Crystal  Symmetry  Case  observed  Theory  Remark  Result
monoclinic Cd4MgZnSe5Te  No. 8  -  -  DFT (r2SCAN)  -  V/N 28.4 Å³/atom
monoclinic Mg2VTaN4  No. 10  -  -  DFT (r2SCAN)  -  density of states within about 0.2 eV of the Fermi energy 0.249 states/eV per atom; electron spin polarization in an energy window around EF 71.56 %; largest local spin magnetic moment μ_spin 1.448 μB
triclinic Pt2SnPdSe8  No. 2  -  -  DFT (LDA)  doubtful: it includes the strain energy of another functional's geometry  formation energy from the elements -0.36 eV atom⁻¹
tetragonal MoVIr2  No. 123  -  -  SCAN  -  formation energy from the elements -0.54 eV atom⁻¹
rhombohedral ordered PbS0.4Se0.4Te0.2  No. 160  -  -  DFT (PBEsol)  -  elastic modulus C33 76.32 GPa; elastic modulus C44 48.19 GPa; Poisson's ratio νH in the Hill approximation 0.264; polycrystalline longitudinal sound velocity 3.400 km s⁻¹; transverse elastic wave velocity in the polycrystal 1.926 km s⁻¹; Debye temperature (elastic) 209.5 K
Al3P2Sb  I-4m2  -2% biaxial strain in the (001) plane  -  DFT (r2SCAN)  -  V/N 22.7 Å³/atom
orthorhombic ordered Ba0.5Sr0.5Cd2ZnAg  No. 38  -  -  SOGGA  -  density of states within about 0.4 eV of the Fermi energy 0.550 states/eV per atom
Pd5Al  C2/m  -  -  DFT (r2SCAN)  -  mass per unit volume 10.57 g/cc; average nearest-neighbor distance 2.721 Å; lattice parameter along the a axis 4.734 Å; cell length b 8.316 Å; lattice parameter c 4.706 Å; angle between the a and c axes of the conventional cell 108.6 deg
trigonal zinc diphosphide  No. 164  -  ZnP2 (P43212): bulk modulus 63.6 GPa (by ultrasound, on a single crystal)  DFT (LDA)  -  K0 98 GPa
monoclinic CoNiAl2  No. 8  using the PtNiAl2 cell parameters  -  DFT (PBEsol)  -  theoretical electronic band gap 0.00 eV
monoclinic ordered AlP0.25As0.75  No. 12  -  -  PET-OMat-S (machine-learned potential)  -  K0 85 GPa
ZnSiO3  Pm-3m  -  -  MACE-MPA-0 (machine-learned potential)  -  lowest zone-centre optic mode frequency (negative when imaginary) -107.2 cm⁻¹
orthorhombic Al2B3N5  No. 44  (001) in-plane biaxial strain of +1%  -  hybrid DFT (HSE06)  -  theoretical lowest direct bandgap 4.590 eV
AgGaTe2  I-42d  -2.25% uniaxial strain along [110]  unstrained AgGaTe2 (I-42d): band gap 1.32 eV  evGW@r2SCAN  -  theoretical lowest direct bandgap 1.335 eV
RuPd5  P-62m  -  -  N12  -  V/N 14.6 Å³/atom
Cu7Ga  Fm-3m  -  -  WC  -  V/N 11.9 Å³/atom
zinc telluride  -  applied [110]–[001] shear of +1.5%  -  DFT (r2SCAN)  -  elastic strain energy 0.695 meV/atom; shear stress 0.506 GPa
Ba3Fe2PbSe9  P-3m1  -  -  hybrid DFT (HSE06)  -  theoretical electronic band gap 0.00 eV
MgYZn4  Immm  -  -  MACE-MPA-0 (machine-learned potential)  -  arithmetic mean of the Voigt and Reuss shear moduli 31.07 GPa; Young's modulus (Voigt–Reuss–Hill average) 79.13 GPa; Poisson's ratio νH in the Hill approximation 0.273; polycrystalline longitudinal sound velocity 4.266 km s⁻¹; transverse elastic wave velocity in the polycrystal 2.383 km s⁻¹; Debye temperature (elastic) 296.2 K
orthorhombic RuAsP  No. 31  -  -  DFT (r2SCAN)  -  longest Ru–neighbour distance in the first coordination sphere 2.499 Å
Ca3YLu2Co6  Cmmm  -  -  DFT (r2SCAN)  -  formation energy from the elements 0.30 eV atom⁻¹
RhCuGa2  I-4m2  on the lattice of CoCuGa2  -  DFT (r2SCAN)  -  density of states within about 0.2 eV of the Fermi energy 0.215 states/eV per atom; mean Fermi velocity ⟨vF⟩ 8.718 10⁵ m/s
zinc-blende GaN  F-43m  -  GaN (P63mc): volume 11.52 Å³/atom (diffraction)  DFT (r2SCAN)  -  V/N 11.4 Å³/atom
orthorhombic In6PAs4Sb  No. 25  -  -  GFN1-xTB (tight binding)  -  V/N 28.8 Å³/atom